First-principles data

SevenNet-0 (machine-learned potential) gives SrAgSBr (P4/nmm, No. 129) a formation energy of -1.3 eV per atom. PBE gives V2Co6P3 (Pmmn, No. 59) a formation energy of -0.5 eV per atom. LDA predicts that MgGeZn2O4 (P3m1, No. 156) has a formation energy of -1.8 eV per atom. optB88-vdW predicts that NbSnS4 (P2/m, No. 10) (remark: doubtful: it includes the strain energy of another functional's geometry) has a formation energy of -0.8 eV per atom. PBEsol predicts that YScO3 (Pm-3m, No. 221) has a formation energy of -3.2 eV per atom. PBE+U gives Na2CaCoF7 (Ima2, No. 46) a formation energy of -3.0 eV per atom. WC predicts that Au3Sn3Si (Cm) (remark: doubtful: it includes the strain energy of another functional's geometry) has a formation energy of -0.1 eV per atom. PBE predicts that WHfS4 (P3m1, No. 156) (remark: doubtful: it includes the strain energy of another functional's geometry) has a formation energy of -1.0 eV per atom. WC gives CoNi7Si4 (P-3m1) (remark: doubtful: it includes the strain energy of another functional's geometry) a formation energy of -0.5 eV per atom. PBE gives Ca2Mn2Ga (C2/c) a formation energy of 0.1 eV per atom. MACE-MPA-0 (machine-learned potential) predicts that K2BiAsSnS6 (P3, No. 143) has a formation energy of -0.6 eV per atom. PBEsol predicts that NbPF (Cmmm, No. 65) has a formation energy of -1.2 eV per atom. PBEsol predicts that CsRbGe2Cl6 (Pm, No. 6) has a formation energy of -1.4 eV per atom. SevenNet-l3i5 (machine-learned potential) gives FeNi5 (P-3m1, No. 164) a formation energy of 0.0 eV per atom. MACE-MPA-0 (machine-learned potential) predicts that CuSnO2 (P4mm, No. 99) (remark: doubtful: it includes the strain energy of another functional's geometry) has a formation energy of -0.9 eV per atom. PET-OMat-S (machine-learned potential) gives Sc6GaAlC2 (P4/mmm, No. 123) a formation energy of -0.7 eV per atom. MACE-MPA-0 (machine-learned potential) gives ScBAs2 (P3m1, No. 156) (remark: doubtful: it relaxed to a cell whose proportions differ from the given one's by over 8%) a formation energy of -0.1 eV per atom. PBEsol predicts that HfZr3O8 (R-3m) has a formation energy of -3.5 eV per atom. PBEsol predicts that GeScInSe4 (I-4m2, No. 119) has a formation energy of -0.8 eV per atom. SevenNet-0 (machine-learned potential) predicts that a sheet of HfSn2STe4Se (remark: doubtful: it relaxed to a cell whose proportions differ from the given one's by over 8%) has a formation energy of -0.5 eV per atom. PW91 gives PtGe4Se2Te3 (Cm, No. 8) (remark: doubtful: it includes the strain energy of another functional's geometry) a formation energy of -0.1 eV per atom. SevenNet-0 (machine-learned potential) predicts that Hf5C5O2 (C2/m) has a formation energy of -1.3 eV per atom. Experiment gives Cu2NiSn (alloy, Fm-3m) a formation enthalpy of -56.39 kJ/mol (298 K, tin solution drop calorimetry). r2SCAN+rVV10 predicts that Cu2NiSn (Fm-3m) has a formation energy of 0.1 eV per atom. In the lab, NbS2 (phase not stated) shows a formation enthalpy of -356 kJ/mol (298.15 K). PET-OMat-S (machine-learned potential) predicts that NbS2 (P-3m1, No. 164) (remark: doubtful: it includes the strain energy of another functional's geometry) has a formation energy of -1.0 eV per atom. MACE-MPA-0 (machine-learned potential) predicts that Sr2NbTiO6 (P4/mmm, No. 123) has a formation energy of -3.1 eV per atom. PET-OMat-S (machine-learned potential) gives C2GeSi5 (Cmm2) a formation energy of 0.3 eV per atom. r²SCAN predicts that ZrTa2Nb2N5 (R-3m, No. 166) (remark: doubtful: it includes the strain energy of another functional's geometry) has a formation energy of -1.2 eV per atom. Measurements on FeB (Pnma) find a formation enthalpy of -72.8 kJ/mol (orthorhombic, 298 K). LDA predicts that beta-FeB (Pnma) has a formation energy of -0.4 eV per atom. PBE+rVV10L predicts that Pb3HfTi2O9 (Cm, No. 8) (remark: doubtful: it includes the strain energy of another functional's geometry) has a formation energy of -2.5 eV per atom. r²SCAN gives RuRhTi2 (P4/mmm, No. 123) (remark: doubtful: it includes the strain energy of another functional's geometry) a formation energy of -0.8 eV per atom. PBE gives PbCd3Se2Te2 (Pm, No. 6) a formation energy of -0.5 eV per atom. SCAN predicts that wurtzite SiGe (remark: doubtful: it includes the strain energy of another functional's geometry) has a formation energy of 0.0 eV per atom.